When zinc selenide (ZnSe) [No. 129] (-3% biaxial strain in the (001) plane) is calculated with PET-MAD-S 1.6+D3(BJ) (machine-learned potential) (remark: without LO-TO splitting), the maximum zone-center phonon frequency (no LO-TO splitting) is 263 cm⁻¹. When unstrained ZnSe (zinc blende, F-43m) is measured, the highest zone-centre phonon is 205 cm⁻¹ (powder, 300 K, Raman scattering).
When Hf$_{4}$Mo$_{3}$C$_{3}$N$_{4}$ [No. 107] is calculated with PET-OMat-S (machine-learned potential) (remark: without LO-TO splitting), the maximum zone-center phonon frequency (no LO-TO splitting) is 620 cm⁻¹.
When 2H-WS$_{2}$ [No. 194] is calculated with GFN1-xTB (tight binding) (remark: without LO-TO splitting), the maximum zone-center phonon frequency (no LO-TO splitting) is 450 cm⁻¹. In the lab, it shows a highest zone-centre phonon of 438 cm⁻¹ (at 300 K, by infrared reflectance, on a pressed pellet).
When magnesium cobalt palladium carbide (Mg$_{2}$Co$_{3}$Pd$_{3}$C$_{2}$) [No. 115] is calculated with MACE-MPA-0 (machine-learned potential) (remark: without LO-TO splitting), the maximum zone-center phonon frequency (no LO-TO splitting) is 482 cm⁻¹.